Calculated properties

According to r²SCANh, CuScS2 (P3m1) has a cell volume per atom of 18.2 A^3/atom. Measurements on CuScS2 (P3m1) find a volume of 18.40 Å³/atom (diffraction).
According to optB86b-vdW, dibarium nitride (Ba$_2$N) (R$\bar{3}$m, rhombohedral) has a cell volume per atom of 33.7 A^3/atom. In the lab, Ba2N (R-3m) shows a volume of 35.03 Å³/atom (293 K, diffraction).
At the r2SCAN meta-GGA level, Li2CuTaTe4 (P-42m) shows a cell volume per atom of 32.5 A^3/atom.
According to r²SCAN+U, lanthanum nickel oxide (La$_2$NiO$_4$) (P4$_2$/ncm, tetragonal) has a cell volume per atom of 13.7 A^3/atom. In the lab, it shows a volume of 13.51 Å³/atom (diffraction).
At the r2SCAN meta-GGA level, intermetallic FeNi$_2$Pt (P4/mmm, tetragonal) shows a cell volume per atom of 12.3 A^3/atom.
At the rev-vdW-DF2 level, alpha-titanium nitride bromide shows a cell volume per atom of 18.3 A^3/atom. Measurements on it find a volume of 18.26 Å³/atom (diffraction).
At the r2SCAN meta-GGA level, lanthanum ruthenium boride (LaRuB$_4$) (Pbam, orthorhombic) shows a cell volume per atom of 11.1 A^3/atom.
At the r2SCAN meta-GGA level, holmium osmium iridium phosphide (HoOs$_3$IrP$_{12}$) (R$\bar{3}$, rhombohedral) shows a cell volume per atom of 15.5 A^3/atom.